Calculated properties

DFT-PBEsol gives Zr₃NiO [Cmcm] ((010) in-plane biaxial strain of -0.75%) an electronic DOS in a window of about ±0.2 eV centered on the Fermi energy of 0.669 states/eV per atom, a strain energy E_s of 1.606 meV/atom and an average in-plane stress (σ_xx + σ_yy)/2 (tensile > 0) of -2.259 GPa.
DFT-HSE06 predicts that YMgLaAg [F4̄3m] has an electronic DOS in a window of about ±0.2 eV centered on the Fermi energy of 0.920 states/eV per atom and an avg. Fermi velocity v_F of 3.517 10⁵ m/s.
HSE12s predicts that Mg₂PtZn [Fm3̄m] has an electronic DOS in a window of about ±0.2 eV centered on the Fermi energy of 0.252 states/eV per atom and an avg. Fermi velocity v_F of 12.98 10⁵ m/s.
DFT-r2SCAN predicts that CaY₄Se₇ [Cm] (remark: without LO-TO splitting) has a highest phonon wavenumber at q = 0 (without LO–TO splitting) of 237 1/cm.
SG4 predicts that Ga6N2P2BiSb [P1] has an electronic DOS in a window of about ±0.4 eV centered on the Fermi energy of 0.203 states/eV per atom.
PET-OMAD-S (machine-learned potential) gives Pb3HgSeTe3 [Amm2] a cell volume per atom of 31.9 Å³/atom.
DFT-r2SCAN gives BaSr₅Se₃Te₃ [Cm] a ΔE_f of -2.20 eV/atom.
DFT-HSE06 gives CuGeTe [Pmn2₁] an electronic DOS in a window of about ±0.2 eV centered on the Fermi energy of 0.360 states/eV per atom.
DFT-r2SCAN gives PtAl₄Si [P4/mmm] a crystallographic density D_x of 5.274 g cm⁻³, a mean NN distance of 2.546 Å, a cell length a of 4.247 Å, a unit-cell parameter c of 5.781 Å and a mean Si-site bond distance (CN = 8) of 2.603 Å.
HSE06+D3(BJ) predicts that La3HF2Cl6 [Cm] has a cell volume per atom of 22.6 Å³/atom.
MACE-MPA-0 (machine-learned potential) predicts that Al₅P₄Sb [Cm] (remark: without LO-TO splitting) has a highest phonon wavenumber at q = 0 (without LO–TO splitting) of 421 1/cm.
HSE12s gives LiTaPtHg [F4̄3m] a VRH Poisson's ratio of 0.340, a v_L (polycrystal) of 4.090 km s⁻¹, a transverse acoustic velocity v_T in polycrystalline form of 2.014 km s⁻¹ and a Debye temperature from elastic wave velocities of 268.8 K.
revTPSS gives NaYRuH6 [F-43m] a cell volume per atom of 9.4 Å³/atom.
SevenNet-l3i5 (machine-learned potential) predicts that MgScCu₄ [F4̄3m] has a ΔE_f of -0.23 eV/atom.
DFT-HSE06 gives SrPtO₃ [Imma] ((100) in-plane biaxial strain of -1%) a cell volume per atom of 12.2 Å³/atom.
vdW-DF-cx gives W₃Mn [Cmmm] an electronic DOS in a window of about ±0.2 eV centered on the Fermi energy of 0.680 states/eV per atom, an avg. Fermi velocity v_F of 4.623 10⁵ m/s, a DOS spin polarization near E_F of 30.28 % and a highest spin moment of any atom of 1.672 Bohr magnetons.
DFT-PBEsol predicts that Zr₃Pd₄Bi₄ [I4̄2m] has a Debye temperature from elastic wave velocities of 232.6 K.
DFT-PBEsol predicts that AlB2-type HfB₂ (uniaxial [11̄00] strain of +2%, laterally clamped) has a lowest q = 0 optical phonon frequency ν_opt (minus sign if imaginary) of 432.4 1/cm.
DFT-PBEsol gives V2WMo [Fm-3m] a cell volume per atom of 14.1 Å³/atom.
DFT-HSE06 predicts that MoWGe4 [Cmmm] (at 6 GPa) has a lowest q = 0 optical phonon frequency ν_opt (minus sign if imaginary) of 139.1 1/cm.
DFT-r2SCAN predicts that Cu2GeTe3 [Imm2] has a longest Cu–neighbour distance in the first coordination sphere of 2.566 Å.
DFT-PBEsol predicts that Ga₂Se₂S [Cm] (remark: doubtful) has an ε(0) of 9.9.
DFT-HSE06 predicts that MgHg₃Se₂Te₂ [Cmm2] has a computed smallest valence-to-conduction band gap at the same k-point of 0.643 eV and a harmonic average of the effective mass of holes over crystal directions of 0.154 mₑ.
DFT-r2SCAN predicts that Rb₂PoBr₆ [I4/m] has a harmonic average of the effective mass of holes over crystal directions of 1.631 mₑ.
rVV10 predicts that Zr3S3Se2Te [Cm] (+1.5% biaxial strain in the (001) plane, other dimensions held) (remark: doubtful: the gap is so narrow that the bands may be crossed or inverted) has a computed smallest valence-to-conduction band gap at the same k-point of 0.337 eV.
MACE-MPA-0 (machine-learned potential) predicts that Mg₄SSe₃ [R3m] has a lowest q = 0 optical phonon frequency ν_opt (minus sign if imaginary) of 44.12 1/cm.
DFT-HSE06 predicts that sphalerite-type CdSe (-1.5% [110] uniaxial strain) has a cell volume per atom of 28.8 Å³/atom. When unstrained CdSe (P63mc) is measured, the volume is 28.05 Å³/atom (diffraction).
mBEEF gives LaSc2NSe2 [P-3m1] a computed bandgap energy of 0.00 eV.
DFT-HSE06 gives Sr₂ScTaO₆ [I4/m] a computed smallest valence-to-conduction band gap at the same k-point of 5.125 eV.
DFT-PBEsol gives TaNbPt2Pd8 [C2/m] a ΔE_f of -0.44 eV/atom.
PBEsol+SOC gives rock-salt CaTe a cell volume per atom of 31.2 Å³/atom. Experimentally, CaTe (Fm-3m) has a volume of 31.93 Å³/atom (diffraction).
DFT-r2SCAN predicts that V₂NbFe [P4/mmm] (remark: doubtful) has a lowest q = 0 optical phonon frequency ν_opt (minus sign if imaginary) of 155.9 1/cm.